Calculated properties

Crystal	Space group	Case	measured	Functional	Result
BaSrVO₄	#129	double counting: following, kelvin: 600	-	PBEsol+DMFT at 600 K	magnetic-ion contribution to the states at the poorer edge of the DMFT gap (0 if there is no gap or a wide band sets it) 0.0 %
YbPSO₇	#1	-	-	r²SCAN	calculated min. direct gap 0.84 eV
Tl₂InGaSe₄	#121	-	-	r2SCAN+rVV10	total magnetic moment per atom 0.00 μB per atom
CaCr₂O₄	#13	-	CaCr2O4 (Pmmn): volume = 11.79 Å³/atom (diffraction)	r2SCAN+U	volume per atom 11.7 A^3/atom
Sr₂Sb₂O₃Se₂	#5	-	-	HSE	calculated min. direct gap 2.10 eV
ThRu₃B₂	#191	treated as non-magnetic	-	r²SCAN	K0 243 GPa
Co5H	I4/m	-	-	r²SCAN	total magnetic moment per atom 1.51 μB per atom
LaCu₄Mn₃O₁₂	#204	-	-	r²SCAN	formation energy from the elements -1.57 eV/atom